First-principles data

At the GGA-PBEsol level, the neutral point defect Ge_Sn in ordered Sn1.5Ge1.5N4 in R-3m (28-site supercell) shows a calculated widest band gap in the vicinity of the Fermi level of 0.481 eV and a calculated energy separation between the highest filled and lowest empty states of 0.481 eV.
Measurements on GaP (F-43m) find a volume of 20.24 Å³/atom (diffraction). At the PET-MAD-S 1.6 (machine-learned potential) level, wurtzite gallium phosphide shows an atomic volume of 20.2 Å³/atom.
According to r2SCAN+rVV10, Ru3Ni2Si10 in Immm (remark: doubtful: it includes the strain energy of another functional's geometry) has a formation energy from the elements of -0.33 eV per atom.
According to GGA-PBE, the neutral point defect V_In in ordered Sc0.75In0.25N in Fmmm (relative to the pure elements, supercell of 32 atoms) has an energy of formation of 4.37 eV.
At the GGA-PBE level, the (101) surface of L10 NiFe in P4/mmm (6.2 Å film) shows a calculated band-gap energy of 0.00 eV.
According to SevenNet-l3i5+D3(BJ) (machine-learned potential), Rb3B2Ta3O12 in P-62m has a C44 of 40.98 GPa and a highest Γ-point phonon frequency of the simulation cell of 1261 1/cm.
When PtSi (Pnma) is measured, the formation enthalpy is -120 kJ/mol, or -0.62 eV/atom (298.15 K). According to WC, orthorhombic platinum silicide (remark: doubtful: it includes the strain energy of another functional's geometry) has a formation energy from the elements of -0.72 eV per atom.
According to GGA-PBE, the MgZn3S3Se(11-20) surface in R3m (d_slab = 7.9 Å) has a mean nearest-neighbor separation of 2.332 angstrom, a film thickness (nucleus to nucleus) of 6.442 angstrom and a smallest interatomic separation of 2.263 angstrom.
According to rVV10, TeSe in C2 has a formation energy from the elements of -0.02 eV per atom.
At the GGA-PBEsol level, the point defect Nb_Zr in ZrNi4Zn in F-43m (sublattice concentration 1/4) shows an energy of substitution of 1.20 eV.
At the SCAN level, HfTaN2 in P-6m2 shows a density of states N(E) averaged over approximately EF ± 0.4 eV of 0.328 states/eV per atom.
According to GGA-PBEsol, the Ni2GaSb(100) surface in Pmn2_1 (d_slab = 5.5 Å) has a mean nearest-neighbor separation of 2.398 angstrom, a film thickness (nucleus to nucleus) of 4.071 angstrom and a smallest interatomic separation of 2.352 angstrom.
According to r²SCAN, a neutral N vacancy (next to 3 Al and 3 Ga) in GaAl2N3 in P-3m1 (24-atom cell, from the pure elements) has an energy of formation of 4.74 eV.
At the GGA-PBE level, a two-dimensional crystal of CaPb3I8 in P-3m1 (number of layers: 2) shows an IP of 6.42 eV.
According to GGA-PBE, the point defect Ga_In in cesium silver indium chloride double perovskite in Fm-3m (sublattice concentration 1/4) has an a of 10.60 angstrom, a doped-site bond distance d_avg, averaged over the 6 nearest neighbours of 2.430 angstrom and a ΔV/V (per-atom volumes) of -1.536 %.
At the r²SCAN level, the neutral point defect V_Na (site 2 of 2) in Na3LiAl4O8 in C2 (32-site supercell) shows an average outward relaxation of the first-neighbor shell around the defect of 0.077 angstrom and a maximum host-atom displacement Δr_max of 0.256 angstrom.